PBEsol predicts that CoNiTi2O6 (R3) (+1.5% uniaxial strain along [0001]) has a volume per atom of 10.0 Å^3/atom. rigid-ion Morse (force field) gives monoclinic ordered Sn0.75Ge0.25O2 (C2/m, no. 12) (+4.5% biaxial strain in the (010) plane) a volume per atom of 12.0 Å^3/atom. PET-OMAD-S (machine-learned potential) gives monoclinic ordered Ge0.25Si0.75O2 (C2/m, no. 12) a volume per atom of 8.2 Å^3/atom. PET-OMat-S (machine-learned potential) gives CuPt-ordered In2AsSb (R3m) (-0.8% biaxial strain in the (11-20) plane) a volume per atom of 32.7 Å^3/atom. BLYP predicts that HfWO4 (Cmmm) (-1% biaxial strain in the (001) plane) has a volume per atom of 12.4 Å^3/atom. rSCAN predicts that orthorhombic ordered Si0.5Ge0.5 (Pmma, no. 51) has a volume per atom of 21.4 Å^3/atom. PBEsol+U predicts that orthorhombic ordered Hf0.25Zr0.75O2 (Cmmm, no. 65) has a volume per atom of 12.6 Å^3/atom. SevenNet-l3i5 (machine-learned potential) gives orthorhombic CuBiF4 (Cmmm, no. 65) (remark: doubtful: it relaxed to a cell whose proportions differ from the given one's by over 8%) a volume per atom of 16.0 Å^3/atom. PBE gives tetragonal VW4Si10 (I4/mmm, no. 139) (at 8 GPa) a volume per atom of 13.0 Å^3/atom. GFN1-xTB (tight binding) gives trigonal TiW2NbS8 (P3m1, no. 156) (-1% biaxial strain in the (0001) plane) a volume per atom of 16.4 Å^3/atom. PET-OMat-S (machine-learned potential) gives rhombohedral Ga2CS (R3m, no. 160) (-1% uniaxial strain along [0001]) a volume per atom of 16.3 Å^3/atom. PBEsol gives trigonal ordered Cd0.5Hg0.5Se0.5Te0.5 (P3m1, no. 156) a volume per atom of 31.4 Å^3/atom. SevenNet-l3i5+D3(BJ) (machine-learned potential) gives SrSnO2 (P4mm) (remark: doubtful: it relaxed to a cell whose proportions differ from the given one's by over 8%) a volume per atom of 16.0 Å^3/atom. As measured, unstrained ZnS (F-43m) has a volume of 19.09 Å³/atom (diffraction). MS2 predicts that zincblende zinc(II) sulfide (-0.75% uniaxial strain along [111]) has a volume per atom of 19.5 Å^3/atom. When CsPbI3 (Pnma) is measured, the volume is 44.51 Å³/atom (295 K, diffraction). PET-MAD-S 1.6+D3(BJ) (machine-learned potential) predicts that alpha-CsPbI3 (Pm-3m) has a volume per atom of 50.0 Å^3/atom. PBE predicts that CdHgSSe (Pmm2) has a volume per atom of 28.4 Å^3/atom. PET-OMAD-S (machine-learned potential) predicts that orthorhombic HfSnO4 (Cmmm, no. 65) (+1.2% uniaxial strain along [100]) has a volume per atom of 12.4 Å^3/atom. In the lab, CrN (Fm-3m) shows a volume of 8.92 Å³/atom (diffraction). RPBE gives rocksalt chromium(III) nitride (remark: not the ground state) a volume per atom of 9.2 Å^3/atom. Measurements on CdS (P63mc) find a volume of 25.12 Å³/atom (diffraction). PBEsol predicts that wurtzite CdS (P63mc) has a volume per atom of 24.8 Å^3/atom. In the lab, unstrained Si2N2O (Cmc21) shows a volume of 11.70 Å³/atom (diffraction). PBEsol predicts that Si2N2O (Cmc21) (-1% uniaxial strain along [001]) has a volume per atom of 11.9 Å^3/atom. PBEsol predicts that rhombohedral ScBi2AlO6 (R3, no. 146) (+2% biaxial strain in the (0001) plane) has a volume per atom of 12.5 Å^3/atom. rigid-ion Morse (force field) predicts that orthorhombic ordered Sn0.5Si0.5O2 (Cmmm, no. 65) (+2% biaxial strain in the (010) plane) has a volume per atom of 10.4 Å^3/atom. rev-vdW-DF2 gives W2Ta2Se3Te5 (P3m1) a volume per atom of 24.3 Å^3/atom. When LiGaO2 (Pna21) is measured, the volume is 10.75 Å³/atom (diffraction). TPSS predicts that tetragonal lithium metagallate (LiGaO2) (I4_1/amd, no. 141) has a volume per atom of 8.8 Å^3/atom.